Simulation summary

formula; space group; system; theory; remark; theoretical Eg [eV]; experimental value
beta-oxygen; -; -; r2SCAN+D3(BJ); -; 2.6; -
rhombohedral Ba2SrCu3As3; R32, #155; -0.5% strain applied along the [11-20] axis; HSE; doubtful; 0.3; -
Fe2NiZnC; P4/mmm; spins parallel; rMS-RPBEl; -; 0.0; -
delafossite copper gallium oxide; -; strained +2.25% in shear between [1-100] and [0001]; B3LYP; -; 2.8; unstrained CuGaO2 (R-3m): band gap 2.55 eV (powder, optical absorption)
tetragonal LiLuH4; I41/a, #88; -; GGA-PBEsol; -; 2.4; -
rhombohedral Li3MoO3H3; R3, #146; -; DD-r2SCANH; -; 5.3; -
monoclinic germane; C2/c, #15; -; HSE; -; 2.2; -
Hf3TaAl2C2; P-6m2; -; HSE; -; 0.0; -
monoclinic C2I4O2Pt2; C2/c, #15; pressurized to 1 GPa; r2SCAN+D3(BJ); -; 1.8; -
RbGeCl3; Cmcm; -; HSE; -; 3.3; RbGeCl3 (P21/m): optical gap 3.9 eV (powder, UV-visible absorption edge)
SnS2; R-3m; +2.4% uniaxial strain along [1-100], other dimensions held; r2SCAN+D3(BJ); -; 1.3; SnS2 (P-3m1): band gap 2.28 eV (single crystal, p-type, halogen-free vapor transport, 5% excess sulfur)
Cr4NiGaC2; P-6m2; +0.75% uniaxial strain along [11-20]; GGA-PBEsol; -; 0.0; -
Ag4Co; Ibam; +1.5% uniaxial strain along [100]; optB88-vdW; -; 0.0; -
AgGeBi2Te4; P2/m; at 2 GPa; r²SCAN; -; 0.0; -
monoclinic Mg2CdZnS4; Cm, #8; R3m-ordered; r2SCAN0; -; 4.0; -
Nb11W; Immm; -1.5% uniaxial strain along [010]; GGA-PBEsol; -; 0.0; -
orthorhombic BaFePtP2; F222, #22; under uniaxial strain of -4.5% in the [110] direction, other dimensions fixed; HSE12; -; 0.0; -
cubic lead metastannate; Fd-3m, #227; pressurized to 2 GPa; HSE; -; 0.0; PbSnO3 (Fd-3m) at ambient pressure: band gap 2.8 eV (powder, UV-vis diffuse reflectance)
monoclinic ScAg3As2O8; C2/m, #12; (100) biaxial strain, ε = +1.6%; DD-PBE0; -; 3.1; -
Pb4CdTe5; C2/m; at 4.5 GPa; r²SCAN; -; 0.4; -
rhombohedral AlGa; R-3m, #166; (0001) biaxial strain, ε = -1%; OFR2; -; 0.0; -
SiI4; I-43m; -; M06-2X; -; 5.7; -
GaAl4As5; I-4m2; +2% uniaxial strain along [110]; HSE; -; 2.0; -
monoclinic C14H24Si2; C2/m, #12; pressurized to 1.5 GPa; HISS; -; 5.9; -
orthorhombic Y4PtGa3; Imm2, #44; -; mBEEF; -; 0.0; -
Zn4HgSeTe4; P1; +1.6% biaxial strain in the (001) plane; r2SCAN0; -; 2.3; -
cubic molybdenum dioxide; Pa-3, #205; strained +2.4% in shear between [001] and [110]; HSE; -; 0.0; -
trigonal zirconium molybdate; P-3m1, #164; -; DD-RSH-CAM; -; 5.9; -
rhombohedral Cd3HgS2Te2; R3m, #160; -; HISS+SOC; -; 0.5; -
tetragonal potassium uranate; I4/mmm, #139; (100) biaxial strain, ε = +2%; r2SCAN+rVV10+SOC; -; 1.7; -
monoclinic Al2B4As3PSb2; Cm, #8; +1.5% strain applied along the [010] axis; HSE; -; 1.0; -
triclinic MgY2Zn2Cd2; P-1, #2; P-1 site ordering, fraction of unlike pairs = 29%; GGA-PBEsol; -; 0.0; -